DFT results

Q: What does r2SCAN+rVV10 give for CuPtSbS3 (P212121, #19)?
A: The formation energy from the elements is -0.43 eV/atom.

Q: What does r²SCAN give for LiAl4O5(OH)3 (Pm, #6)?
A: The bulk modulus B is 158 GPa.

In experiments on ZrNiSn (F-43m), the thermal conductivity is 9 W/(m K) (half-Heusler, MgAgAs type, 298 K).
Q: What does Boltzmann equation in PET-MAD, on a structure that the potential relaxed and DFT didn't give for half-Heusler ZrNiSn (temperature: 300)?
A: The average κL at 300 K (MLIP, BTE) is 14.30 W/m·K, the largest principal value of the lattice thermal conductivity tensor at 300 K (machine learning interatomic potential, phonon BTE) is 14.30 W/m·K, the lattice thermal conductivity along the least conductive direction at 300 K (BTE, machine-learned potential) is 14.30 W/m·K, the max/min LTC anisotropy at 300 K (MLIP-BTE) is 1.00, the average lattice thermal conductivity without isotope scattering at 300 K from the Boltzmann transport equation with a machine-learned interatomic potential is 15.23 W/m·K and the mode-averaged relative phonon linewidth ⟨Γ/ω⟩ (MLFF + BTE, 300 K) is 0.69 %.

Task: estimate the r2SCAN+rVV10 result for CaNiCo2O6 (11-22) (P-31m, #162) (nonmagnetic calculation).
Answer: ionization potential (IP) 4.89 eV

Task: estimate the Boltzmann transport with scattering in proportion to the density of states (r2SCAN's bands fitted to HSE06's, with spin-orbit coupling) result for TlInSe2 (R3m, #160) (temperature: 300, bands: hse06, doping: 19).
Answer: S (ne = 10¹⁹ cm⁻³, T = 300 K, τ⁻¹ ∝ DOS) -173 μV/K and S (p = 10¹⁹ cm⁻³, T = 300 K, 1/τ ∝ DOS) 262 μV/K

Q: What does r2SCAN, of the electrons alone, at long wavelengths give for CaMg2WN4 (Pmn21, #31)?
A: The birefringence Δn is 0.055 and the RI is 2.155.

Q: What does r²SCAN give for Zr2BS MAX phase?
A: The average volume per atom is 16.5 Å³/atom.

Q: What does linear response in r2SCAN give for B5CN4 (Immm, #71) (spin-orbit: if heavy)?
A: The electron-phonon coupling constant is 0.21.

Q: What does r²SCAN give for HfZrO4 (Cmmm, #65)?
A: The calculated bandgap energy is 4.20 eV.

Q: What does r²SCAN give for SrNi3Sb3 (Pm-3, #200)?
A: The formation energy from the elements is -0.29 eV/atom.

Q: What does HSE give for CuHg2InS4 (I-42m, #121)?
A: The calculated minimum direct band gap is 0.76 eV, the calculated Eg^SOC is 0.74 eV, the density ρ is 6.21 g/cm3 and the decomposition energy ΔEd (compound minus competing phases) is 5 meV/atom.

Q: What does DD-r2SCANH with spin-orbit coupling give for KLaP2Se6 (P21/c, #14)?
A: The calculated bandgap energy is 3.37 eV.

Q: What does HSE06+D3 give for BaIn2As2 (P63/mmc, #194)?
A: The calculated minimum direct band gap is 0.29 eV, the density ρ is 5.98 g/cm3 and the decomposition energy ΔEd (compound minus competing phases) is 10 meV/atom.

Task: estimate the r2SCAN+rVV10 result for the (10-10) surface of NaGaSnP2 (P63mc).
Answer: γ_surf 0.95 J/m²

Q: What does r²SCAN give for the (100) surface of MgHfTeO6 (P42nm)?
A: The γ_surf is 1.46 J/m².

Q: What does r2SCAN+rVV10 give for MgGa2SiAs4 (021) (P2221, #17) (remark: may be polar)?
A: The γ_surf is 0.86 J/m².

Q: What does r2SCAN+rVV10 give for Zn2BeTe3 (Cmc21, #36)?
A: The average volume per atom is 26.1 Å³/atom.

Q: What does Slack's formula on r2SCAN's elastic constants give for Bi4Ti3O12 (I-43d, #220)?
A: The κL (Slack, 300 K) is 2.0 W/m·K.

Q: What does GGA-PBEsol give for Nb5TcNi2B6 (Cm)?
A: The bulk modulus B is 283 GPa.

Q: What does r²SCAN give for Al5SiAs4 (I-4, #82)?
A: The total magnetic moment per atom is 0.00 μB per atom.

Measurements on NdGaO3 (Pnma) find a smallest direct gap of 6.29 eV (generalized ellipsometry).
Task: estimate the HSE result for orthorhombic NdGaO3 (remark: 4f levels left out).
Answer: calculated minimum direct band gap 5.68 eV

Task: estimate the phonons alone in r2SCAN, at 300 K result for Ti4CN3 (Pm-3m, #221).
Answer: r2SCAN electron mean free path at 300 K, including any spin-orbit correction 4.8 nm and phonon-limited electrical resistivity at 300 K 17.27 μΩ·cm

Task: estimate the r²SCAN result for Ca2BN2 (R-3m, #166).
Answer: formation energy from the elements -1.15 eV/atom

Q: What does r²SCAN give for Ag2BeGeO4 (I-4, #82)?
A: The κL along the highest-κ direction at 300 K (r2SCAN, BTE) is 1.94 W/m·K.